Simulation summary

| compound | space group | case | theory | remark | result | experiment |
|---|---|---|---|---|---|---|
| rhombohedral ordered YSc0.5In0.5N2 | R3m | - | LAK | doubtful: it includes the strain energy of another functional's geometry | formation enthalpy -1.42 eV atom⁻¹ | - |
| trigonal W2Mo | P-3m1 | biaxially strained by +3% in the (0001) plane, cell otherwise fixed | PET-MAD-S 1.6 (machine-learned potential) | - | lowest zone-centre optic mode frequency (negative when imaginary) 147.5 cm^-1 | - |
| monoclinic cobalt monogermanide | - | - | GGA-PBE | - | V/N 13.4 Å³ per atom | - |
| trigonal ordered Ta0.5Nb0.5SiC2 | P3m1 | ordered, space group P3m1, 30% unlike pairs | LDA | - | theoretical VBM–CBM gap 0.00 eV | - |
| fcc nickel | - | - | LDA | - | V/N 10.0 Å³ per atom | volume 10.94 Å³/atom (293 K, diffraction) |
| orthorhombic SrCoGeO4 | Pnma | - | PBE+U | - | length of lattice vector a 11.89 Å; b lattice parameter 6.727 Å; cell parameter along the c axis 5.083 Å | - |
| orthorhombic Sr2NiIn2O6 | Cmce | - | r²SCAN | - | net magnetization 0.14 μB/atom | - |
| hexagonal tantalum(III) nitride (TaN) | P6_3/mmc | lattice fixed to that of HfN | r²SCAN | - | D(E) averaged from about 0.2 eV below to about 0.2 eV above E_F 0.222 states/eV per atom | - |
| arsenic (As) | - | freestanding sheet | MS2 | - | EA 3.74 eV | - |
| monoclinic In2GaAl3N6 | Cm | - | PET-OMat-S (machine-learned potential) | - | bulk modulus 159 GPa | - |
| tetragonal silicon(IV) oxide (SiO2) | P4_2/mnm | lattice fixed to that of GeO2 | HSEsol | - | theoretical minimum direct band gap 4.062 eV | - |
| trigonal Cd3SiS | P3m1 | lattice fixed to that of Ca3SiS | r²SCAN | - | theoretical VBM–CBM gap 0.00 eV | - |
| cubic Sc6InSnC2 | Fm-3m | uniaxially strained by +2% along [110] | GGA-PBE | - | density ρ 4.631 g/cm^3; mean nearest-neighbour distance 2.458 Å; shortest Sc–X distance (X in the first shell) 2.261 Å; longest Sc–X distance (X = first-shell neighbor) 2.286 Å; mean transverse normal strain -0.351 % | - |
| tetragonal ordered Nb0.25Ta0.75O2 | P4/mmm | - | MACE-MPA-0 (machine-learned potential) | - | formation enthalpy -2.52 eV atom⁻¹ | - |
| Sc2AlP3 | P-6m2 | at 10 GPa | LDA (VWN) | - | D(E) averaged from about 0.2 eV below to about 0.2 eV above E_F 0.202 states/eV per atom | - |
| ZnSbCoO4 | P4322 | - | PBE+U | - | formation enthalpy -1.56 eV atom⁻¹ | - |
| monoclinic BaPI | Cc | +0.8% isotropic strain within the (010) plane | GGA-PBE | - | length of lattice vector a 10.22 Å; b lattice parameter 5.033 Å; cell parameter along the c axis 9.738 Å; density ρ 4.414 g/cm^3; mean nearest-neighbour distance 2.878 Å; shortest I–X distance (X in the first shell) 2.633 Å | - |
| LaY | P-6m2 | - | GGA-PBE | - | D(E) averaged from about 0.2 eV below to about 0.2 eV above E_F 1.915 states/eV per atom | - |
| trigonal TiVMoN3 | P3m1 | pressure: 3 GPa | GGA-PBE | - | theoretical VBM–CBM gap 0.00 eV | - |
| orthorhombic ordered SrHf0.5Ti0.5O3 | Pmm2 | +3% isotropic strain within the (001) plane | MACE-MPA-0 (machine-learned potential) | - | total energy per atom referenced to zero strain 23.23 meV per atom; mean biaxial stress (tension positive) 8.855 GPa | - |
| K2PdC2 | P-3m1 | +2.4% uniaxial strain along [0001], other dimensions held | GGA-PBE | - | total energy per atom referenced to zero strain 8.905 meV per atom; tension-positive uniaxial stress 5.127 GPa | - |
| ZnHg3SeTe3 | P4/mmm | - | MACE-MPA-0 (machine-learned potential) | - | polycrystalline shear modulus in the Voigt-Reuss-Hill approximation 16.09 GPa; Young's modulus (Voigt–Reuss–Hill average) 43.36 GPa; C11 76.20 GPa; C12 36.69 GPa; C13 33.82 GPa; C33 67.82 GPa | - |
| cubic titanium(IV) selenide (TiSe2) | Pa-3 | pressure: 2 GPa | LDA | - | D(E) averaged from about 0.4 eV below to about 0.4 eV above E_F 0.739 states/eV per atom; enthalpy difference with respect to the octahedral 1T structure 299.7 meV per atom | - |
| VP3O9 | Cc | - | PBE+U | - | length of lattice vector a 13.48 Å; b lattice parameter 6.563 Å; cell parameter along the c axis 9.640 Å; lattice angle β of the conventional cell 126.7 degrees | - |